Computed values

- calcium hafnium oxide in Imma, V(O)× center (3-fold site), 30-atom supercell, referenced to the pure elements: vdW-DF (remark: doubtful: it includes the strain energy of another functional's geometry) formation energy E_f 7.11 eV
- Ag₃Y₂Ba in P4/mmm, (110) surface, 7.9 Å thick: EV93 WF 2.43 eV
- BaSbO₂Cl in Cmcm, (100) surface, 8.7 Å thick: r²SCAN+D3(BJ) calculated bandgap 2.06 eV
- PdTeSe in P21/m, (010) surface, 9.8 Å film: HSE12s WF 4.85 eV
- ordered In₀.₅Ga₀.₅Te in P3m1, two-dimensional (2D) nanosheet, layer count 2: r²SCAN+rVV10 (remark: doubtful) electron affinity (EA) 3.98 eV
- Hf₂InCuO₆ in R3, Hfᵢ× center, 70-atom supercell: DD-r²SCANH calculated maximum gap around the Fermi energy 2.834 eV, calculated HOMO-LUMO energy gap ΔEHL 2.834 eV
- delafossite AgInO2 in R-3m, Li substituting for Ag, 1 in 7: DFT-HSE06 calculated maximum gap around the Fermi energy 1.834 eV, calculated HOMO-LUMO energy gap ΔEHL 1.834 eV [measured: undoped AgInO2 (3-layer polytype, R-3m): band gap = 2.05 eV (powder, diffuse reflectance)]
- Cu₂ThBa₂S₅ in C2/m, (010) surface, 6.1 Å thick: DFT-PBEsol electron affinity (EA) 3.29 eV
- Pt₂YGe in Pnma, (110) surface, 7.6 Å thick: BLYP WF 3.65 eV
- GaIn₃Mg₄Ba₂ in P-4m2, Bᵢ× center, 30-atom supercell: DFT-r2SCAN maximum host-atom displacement 0.787 Å
- NiMnS₄ in C2/m, two-dimensional (2D) nanosheet, number of layers: 1: r²SCAN+rVV10 cleaving energy 0.33 J m⁻²
- Ti3Ir2Pd in P4/mmm, (110) surface, 8.1 Å film: DFT-HSE06 calculated bandgap 0.00 eV
- Bi5Se8 in F-43m: DFT (LDA) Poisson's ratio from the Hill-averaged bulk and shear moduli 0.436, longitudinal sound velocity vl (polycrystalline) 2.374 km/s, transverse acoustic velocity vT in polycrystalline form 0.800 km/s, Debye temperature from elastic constants 85.33 K
- InPd₃ in Pmmn, (100) surface, 4.6 Å thick: DFT-r2SCAN DOS near EF (about ±0.2 eV) 0.538 states/eV per atom
- ZnTi₅Sb₂ in I4/mcm, (101) surface, 6.9 Å thick: DFT (LDA) WF 3.49 eV
- Al₂Ga₂YLa in P-3m1: DFT (LDA) DOS near EF (about ±0.4 eV) 0.555 states/eV per atom
- Au₂NiMo in P4mm, (110) surface, 7.8 Å thick: DFT-r2SCAN surface energy σ 1.65 J m⁻²
- SnPtSc, (10-10) slab, thickness of about 8 Å, with substitution of the outermost Pt by Pd: DFT-HSE06 calculated bandgap 0.00 eV
- TaPt6Al in P4/mmm: rVV10 DOS near EF (about ±0.4 eV) 0.330 states/eV per atom
- ScAg3As2O7N in Cm, close pair: DFT-PBEsol (remark: doubtful: the reference from which the result counts may be unsound) E_int of the pair (< 0 for attraction) -0.773 eV
- B20 AlPd, Co(Al) center, site fraction 1/16: DFT-PBEsol DOS near EF (about ±0.4 eV) 0.392 states/eV per atom, spin polarisation in the vicinity of the Fermi level -17.56 %, net spin magnetisation per cell 2.451 μ_B, highest spin moment of any atom 1.859 μ_B
- Cs₄Cu₂SbBi in Amm2: DFT-r2SCAN lattice constant a 7.091 Å, cell parameter along the b axis 11.89 Å, c 7.891 Å
- Mn3Fe3Co2Ni4 in P4mm, Pt substituting for Ni (site 1 of 4), 25% Pt: DFT-PBEsol lattice constant a 2.505 Å, c 21.07 Å, average of the 12 shortest interatomic distances from the doping site 2.597 Å, relative change in volume per atom 5.210 %
- Ag₂Au₁₀La in P-1, Laᵢ× center, 26-atom supercell: DFT-HSE06 DOS near EF (about ±0.4 eV) 0.288 states/eV per atom
- HgCdRbCsSb₂ in P3m1, V(Cd)× center, 24-atom supercell: AM05 calculated HOMO-LUMO energy gap ΔEHL 0.000 eV
- PtIrCaSi₂ in P4/nmm, (100) surface, 8.2 Å thick: DFT-PBEsol WF 4.24 eV
- MgIn2VO6 in R3: BLYP DOS near EF (about ±0.4 eV) 0.342 states/eV per atom, spin polarisation in the vicinity of the Fermi level 97.65 %, highest spin moment of any atom 0.951 μ_B
- ZrSHBr in R3m, sheet, 1 layer: HSE06+D3(BJ) calculated min. direct gap 3.001 eV
- PbS2, (010) film, about 10 Å thick: PBEsol+SOC calculated min. direct gap 0.394 eV
- GaNi₇P₂ in I4/mmm, (100) surface, 3.6 Å thick: WC (remark: doubtful) WF 4.49 eV
- In₃Cu₄ScO₈ in P2/m, Sc(Cu)× center (site 2 of 2), 32-atom supercell, referenced to the pure elements: r²SCAN+D3(BJ)-ATM (remark: doubtful: it includes the strain energy of another functional's geometry) formation energy E_f -1.53 eV
- V2WRh in P4/mmm, (110) surface, 6.4 Å film: HISS+SOC calculated bandgap 0.00 eV